Calculated properties

| Formula | Space group | System | Functional | Remark | Result | expt. |
|---|---|---|---|---|---|---|
| MgCu2-type SrAl2 | Fd-3m | - | r2SCAN | - | formation energy -0.3 eV atom⁻¹ | - |
| TaW2 intermetallic | Fmmm | -1.2% biaxial strain in the (001) plane | PBE | - | maximum distance from W to its first-shell neighbors 3.246 Å; εzz (z normal to the (001) plane) 1.131 % | - |
| Sn4S5Se3 | Cm | - | PET-OMAD-S+D3(BJ) (machine-learned potential) | - | volume 22 A^3/atom | - |
| FeIr3 intermetallic | Pm-3m | - | PBE | not the ground state | volume 14 A^3/atom | - |
| rock-salt RbCl | Fm-3m | - | LDA | - | volume 33 A^3/atom | volume 35.60 Å³/atom (diffraction) |
| MgCdHgS3 | P3m1 | - | PBEsol | without LO-TO splitting | highest phonon wavenumber at q = 0 (without LO–TO splitting) 345 1/cm | - |
| HfSiGe2 | P-4m2 | - | r2SCAN | - | volume 25 A^3/atom | - |
| In2S3 | R-3c | +2.4% biaxial strain in the (0001) plane, other dimensions held | BLYP | - | elastic strain energy 12.21 meV/atom; average in-plane stress (tensile positive) 3.087 GPa | - |
| cesium lithium sulfide CsLi3S2 | P-3m1 | - | PBE | - | volume 34 A^3/atom | - |
| Cu | Fm-3m | - | PW91 | - | elastic constant C44 74.73 GPa | C44 75 GPa (cubic, single crystal, 298 K) |
| orthorhombic tridymite (SiO2) | C2221 | +1% uniaxial strain along [100], other dimensions held | r2SCAN | - | average electron effective mass 0.55 m_0 | SiO2 (amorphous): electron mass 0.5 m_e (film, tunnelling effective mass, thermally grown thin oxide, Fowler-Nordheim tunnelling) |
| Zn6S3SeTe2 | P3m1 | - | PBE | - | volume 24 A^3/atom | - |